[AM05] α-IrLi2O3: spin moment of Ir = 0.00 μB; vs experiment: ordered moment = 0.4 μB (for Ir, 5.9 K, neutron powder diffraction)
[LAK] B2 IrLu (Pm-3m): spin moment of Ir = 0.47 μB
[r2SCAN+D4] cubic IrBaO3 (Pm-3m): spin moment of Ir = 0.26 μB
[r2SCAN0] HoIr (Pm-3m) (remark: 4f moments left out): spin moment of Ir = 0.47 μB
[PBE+D3] B2 IrY: spin moment of Ir = 0.00 μB
[vdW-DF2] Na2IrO3 (C2/m): spin moment of Ir = 0.47 μB; vs experiment: ordered moment = 0.22 μB (for Ir, at a low temperature, by neutron diffraction, on a single crystal)
[BLYP] CaIrO3 (Cmcm): spin moment of Ir = 0.36 μB
[PBE] IrO2 (P42/mnm): spin moment of Ir = 0.00 μB